[r2SCAN+rVV10] Ga(OH)F2 [P1, triclinic]: ΔEf = -2.27 eV per atom
[r2SCAN meta-GGA] Si [C2/m, monoclinic]: net spin moment = 0.00 μB per atom
[r2SCAN meta-GGA] KCuNiF6 [P4/nmm, tetragonal]: ΔEf = -2.21 eV per atom
[r2SCAN+D4] V4Se5S4I4 [P4/nmm, tetragonal]: ΔEf = -0.69 eV per atom
[DFT (PBE)] ZrTaOsIr [Pmmm, orthorhombic]: modulus of elasticity in shear = 73.8 GPa, Young's modulus = 199 GPa
[DFT (PBE)] ThGeTe [I4/mmm, tetragonal]: ΔEf = -1.00 eV per atom
[r2SCAN+U+rVV10] LiMnI3 [R3c, rhombohedral]: largest altermagnetic band splitting = 0.22 eV, stabilization energy of the best altermagnetic state over the best non-altermagnetic state = 5.4 meV per magnetic atom
[r2SCAN meta-GGA] CrNiRh [P4/mmm, tetragonal] (remark: the magnetic order is undecided): net spin moment = 0.55 μB per atom
[r2SCAN meta-GGA] V2Mo3Zn8Al7 [I4/mmm]: V/N = 14.3 Å³/atom
[r2SCAN meta-GGA] AgVO3 [R-3, rhombohedral]: V/N = 11.9 Å³/atom; vs observed: AgVO3 (C2/c): volume = 14.08 Å³/atom (diffraction)
[DFT (PBE)] TbMgCd4 [F-43m, cubic]: theoretical density = 7.39 g/cm³, formation energy with respect to competing phases = 91 meV/atom, density of states at the Fermi energy = 0.38 per eV per atom
[r2SCAN meta-GGA] CaEuNH [R3m, rhombohedral]: net spin moment = 1.75 μB per atom